{"formula": "rhombohedral PdBa2Ge", "sg": "R3m, No. 160", "xc": "PET-OMat-S (machine-learned potential)", "mean atomic volume [Å³/atom]": 40.7}
{"formula": "rhombohedral ordered Sn0.75Ge0.25O", "sg": "R3, No. 146", "xc": "HSE", "max. Γ phonon freq. (computed cell) [cm⁻¹]": 496.5, "ΔH_mix relative to SnO (P213) and GeO (P213) [meV atom⁻¹]": -4.722}
{"formula": "orthorhombic HfSc2O5", "sg": "Cmcm, No. 63", "xc": "r²SCAN", "lowest zone-centre optic mode frequency (negative when imaginary) [cm⁻¹]": 90.34, "κl,avg (300 K) [W/mK]": 12.08, "average κL at 300 K (isotopically pure) [W/mK]": 12.11}
{"formula": "OsCu5", "sg": "Cmmm", "case": "on the lattice of OsPt5", "xc": "GGA-PBEsol", "lowest zone-centre optic mode frequency (negative when imaginary) [cm⁻¹]": 85.99}
{"formula": "cubic Pt4RuTa", "sg": "F-43m, No. 216", "xc": "MACE-MPA-0 (machine-learned potential)", "longitudinal wave speed cL in a polycrystal [km/s]": 4.572, "aggregate shear-wave velocity VS [km/s]": 2.275, "Debye temperature from elastic constants [K]": 300.0}
{"formula": "MgLaZn", "sg": "P-62m", "xc": "r²SCAN", "mean density of states in a window of roughly ±0.2 eV centred on EF [states/eV per atom]": 0.830, "Voigt–Reuss–Hill shear modulus [GPa]": 21.73, "VRH-averaged elastic modulus E [GPa]": 56.17, "single-crystal elastic constant C11 [GPa]": 63.06, "single-crystal elastic constant C12 [GPa]": 32.85, "single-crystal elastic constant C13 [GPa]": 34.48}
{"formula": "anatase TiO2", "sg": "I4_1/amd, No. 141", "case": "+0.8% uniaxial strain along [001]", "xc": "DFT-LDA", "energy relative to the unstrained structure [meV atom⁻¹]": 0.230, "longitudinal stress in uniaxial tension (+) or compression (−) [GPa]": 0.832}
{"formula": "Rb2TlGaSe6", "sg": "Cm", "xc": "HSE", "E_f [eV per atom]": -0.51}
{"formula": "monoclinic PbSn2Ca3Te6", "sg": "C2/m, No. 12", "xc": "DFT-LDA", "harmonic mean of the directional hole effective masses [m_0]": 0.050, "ΔH_mix relative to CaSnTe2 (P4/mmm) and CaPbTe2 (P4/mmm) [meV atom⁻¹]": -0.068}
{"formula": "SrCa2N2", "sg": "P-3m1", "xc": "r²SCAN", "mean atomic volume [Å³/atom]": 18.5}
{"formula": "rhombohedral ordered Ga0.5Al0.5N", "sg": "R-3m, No. 166", "case": "+3% shear strain between [0001] and [1-100]", "xc": "GGA-PBEsol", "energy relative to the unstrained structure [meV atom⁻¹]": 3.659, "shear stress [GPa]": 4.413}
{"formula": "Ba2IrO4", "sg": "I4/mmm", "case": "-1% biaxial strain in the (110) plane", "xc": "r²SCAN", "perpendicular strain ε⊥ along the (110) normal [%]": 0.765}
{"formula": "hexagonal SnAuPr", "sg": "P6_3mc, No. 186", "xc": "HSE", "theoretical bandgap energy [eV]": 0.00}
{"formula": "monoclinic Ba2Sb2Se5", "sg": "P2_1/c, No. 14", "xc": "TASK", "theoretical bandgap energy [eV]": 2.02}
{"formula": "KNaSiF6", "sg": "P312", "xc": "r²SCAN", "mean atomic volume [Å³/atom]": 15.1, "observed": "KNaSiF6 (Pnma): volume 13.94 Å³/atom (diffraction)"}
{"formula": "orthorhombic ordered Ga0.75Al0.25P0.75Sb0.25", "sg": "Amm2, No. 38", "xc": "r²SCAN", "remark": "without LO-TO splitting", "highest Γ-point phonon frequency [cm⁻¹]": 395}
{"formula": "tetragonal Na2Mg2AsBi", "sg": "P4mm, No. 99", "xc": "PET-OMat-S (machine-learned potential)", "single-crystal elastic constant C44 [GPa]": 13.08, "Poisson's ratio (Voigt–Reuss–Hill average)": 0.261, "longitudinal wave speed cL in a polycrystal [km/s]": 3.470, "aggregate shear-wave velocity VS [km/s]": 1.974, "Debye temperature from elastic constants [K]": 218.8}
{"formula": "Pd2Ni4Zn5Cd", "sg": "I4/mmm", "xc": "r²SCAN+rVV10", "mean atomic volume [Å³/atom]": 12.7}
{"formula": "tetragonal CuRh2Nb", "sg": "P4/mmm, No. 123", "xc": "DFT-LDA", "E_f [eV per atom]": -0.40}
{"formula": "trigonal In6NP2As3", "sg": "P3m1, No. 156", "case": "+2% biaxial strain in the (0001) plane", "xc": "r²SCAN", "energy relative to the unstrained structure [meV atom⁻¹]": 8.059, "mean in-plane stress (negative in compression) [GPa]": 2.482}
{"formula": "cubic RuYKH6", "sg": "F-43m, No. 216", "xc": "N12", "remark": "without LO-TO splitting", "highest Γ-point phonon frequency [cm⁻¹]": 1813}
{"formula": "tetragonal SnV2", "sg": "I4/mmm, No. 139", "xc": "r²SCAN-L", "mean atomic volume [Å³/atom]": 15.8}
{"formula": "orthorhombic ordered Mg0.5Zn1.5Pt", "sg": "Cmmm, No. 65", "xc": "HSEsol", "theoretical bandgap energy [eV]": 0.00}
{"formula": "Fe4Ag5", "sg": "I4/mmm", "case": "on the lattice of Fe4Pt5", "xc": "EAM (force field)", "remark": "without LO-TO splitting", "highest Γ-point phonon frequency [cm⁻¹]": 302}